DFT results

chalcopyrite CdSiAs2 (I-42d), (110) surface, 4.2 Å film by GGA-PBE -> electron affinity (EA) 4.3 eV [observed: CdSiAs2 (chalcopyrite, I-42d): electron affinity = 3.85 eV]
In2TeSe (R3m) by PBE+D4 -> formation energy from the elements -0.4 eV per atom
NbFeCoSi (F-43m) by GGA-PBE -> near-Fermi-level density of states (DOS, window half-width ≈ 0.2 eV) 0.303 states/eV per atom, average vF 2.627 10⁵ m/s, spin polarization near EF 87.42 %, largest local magnetic moment (spin contribution) 1.103 μ_B
NbTe4 (P4/mcc) by GGA-PBEsol -> mean atomic volume 28 Å³ per atom [observed: volume = 28.88 Å³/atom (diffraction)]
chalcopyrite ZnGeP2 (I-42d), neutral P-on-Ge antisite (P_Ge), 32-atom cell, chemical potentials of the pure elements by PET-OMat-S+D3(BJ) (machine-learned potential) -> formation enthalpy 0.8 eV
InAlO3 (Cc), (010) surface, 12.1 Å film by HSE -> theoretical minimum vertical band gap 3.724 eV
hexagonal Gd2O3 (P-3m1), (0001) surface, 11.5 Å film by DFT-LDA -> ionisation energy 6.0 eV
LiAuO (I4/mmm) by GGA-PBE -> a-axis length 9.182 Å, c 3.939 Å, density ρ 8.796 g/cc, average nearest-neighbor distance ⟨dNN⟩ 2.023 Å, closest atom–atom distance 1.992 Å
GaAl3PSbAs2 (Pm) by PBE0 (remark: doubtful: it includes the strain energy of another functional's geometry) -> alloy formation enthalpy from the Pm parent compounds GaAl3PAs3 and GaAl3PSb3 24.00 meV atom⁻¹
Mg2H2O3 (P-3m1), N substituting for O (6-fold site), 1 in 12 by r2SCAN+D4 -> total spin magnetic moment of the cell 1 μ_B, largest local magnetic moment (spin contribution) 0.566 μ_B
Zr5AlSn3 (P63/mcm) by rVV10 (remark: doubtful: it includes the strain energy of another functional's geometry) -> formation energy from the elements -0.5 eV per atom
H5P3O10 (P-1) by r2SCAN+D3(BJ) -> formation energy from the elements -1.8 eV per atom
ScTaB2 (110) (Pmn21), 8.4 Å thick film by GGA-PBEsol -> average nearest-neighbor distance ⟨dNN⟩ 2.067 Å, height difference between the highest and lowest nuclei in the film 7.808 Å, closest atom–atom distance 1.780 Å
HfTiO4 (I41/a) by GGA-PBEsol (remark: doubtful) -> c 10.32 Å
TiMoSeTe3 (P3m1), neutral Ti-site vacancy (V_Ti), 24-atom cell, chemical potentials of the pure elements by DFT-LDA (remark: doubtful: it includes the strain energy of another functional's geometry) -> formation enthalpy 3.7 eV
Ga3Te2Se, Cl on the Te site (Cl_Te) (site 4 of 4) in a sheet, 1 in every 12 substituted by GGA-PBEsol (remark: doubtful: the k-mesh, or the interpolation on it, may be too coarse) -> vacuum work function 3.7 eV